Simulation summary

[r2SCAN meta-GGA] Tl3V5O14 (P31m, #157): electric field gradient Vzz at Tl = 5.12 ×10²¹ V/m², asymmetry parameter η of the Tl EFG tensor = 0.74
[r2SCAN+rVV10] NiPSe3 (R-3, #148): electric field gradient Vzz at Se = 43.6 ×10²¹ V/m², asymmetry parameter η of the Se EFG tensor = 0.11
[r2SCAN meta-GGA] layered LiRhO2: electric field gradient Vzz at Li = 0.089 ×10²¹ V/m², asymmetry parameter η of the Li EFG tensor = 0.00, unsigned quadrupole coupling constant (QCC) of Li = 0.086 MHz, highest Li NQR frequency = 0.043 MHz, electric field gradient Vzz at Rh = 0.68 ×10²¹ V/m², asymmetry parameter η of the Rh EFG tensor = 0.00
[r2SCAN+rVV10] LiTlPbCl4 (P2_1/m, #11): electric field gradient Vzz at Li = -0.032 ×10²¹ V/m², asymmetry parameter η of the Li EFG tensor = 0.06, unsigned quadrupole coupling constant (QCC) of Li = 0.031 MHz, highest Li NQR frequency = 0.016 MHz, electric field gradient Vzz at Tl = -6.73 ×10²¹ V/m², asymmetry parameter η of the Tl EFG tensor = 0.39
[r2SCAN meta-GGA] TaFeNi2 (P4/mmm, #123): electric field gradient Vzz at Ni = -2.42 ×10²¹ V/m², asymmetry parameter η of the Ni EFG tensor = 0.35, unsigned quadrupole coupling constant (QCC) of Ni = 9.49 MHz, highest Ni NQR frequency = 4.84 MHz
[r2SCAN meta-GGA] BaAg2Zn3 (P6/mmm, #191): electric field gradient Vzz at Ba = 7.31 ×10²¹ V/m², asymmetry parameter η of the Ba EFG tensor = 0.00, unsigned quadrupole coupling constant (QCC) of Ba = 41.7 MHz, highest Ba NQR frequency = 20.9 MHz, electric field gradient Vzz at Ag = -6.43 ×10²¹ V/m², asymmetry parameter η of the Ag EFG tensor = 0.00
[r2SCAN meta-GGA] Pd7Al2Sn (I4/mmm, #139): electric field gradient Vzz at Al = -0.09 ×10²¹ V/m², asymmetry parameter η of the Al EFG tensor = 0.00, unsigned quadrupole coupling constant (QCC) of Al = 0.324 MHz, highest Al NQR frequency = 0.097 MHz, electric field gradient Vzz at Sn = -2.60 ×10²¹ V/m², asymmetry parameter η of the Sn EFG tensor = 0.00
[r2SCAN meta-GGA] SrMoO4 (P2_1/c, #14): electric field gradient Vzz at Sr = 7.17 ×10²¹ V/m², asymmetry parameter η of the Sr EFG tensor = 0.23, unsigned quadrupole coupling constant (QCC) of Sr = 52.9 MHz, highest Sr NQR frequency = 8.78 MHz, electric field gradient Vzz at Mo = -7.34 ×10²¹ V/m², asymmetry parameter η of the Mo EFG tensor = 0.90; vs observed: SrMoO4 (I41/a): quadrupole coupling = 22.8 MHz (for Sr, for ⁸⁷Sr, by nuclear magnetic resonance, on a powder)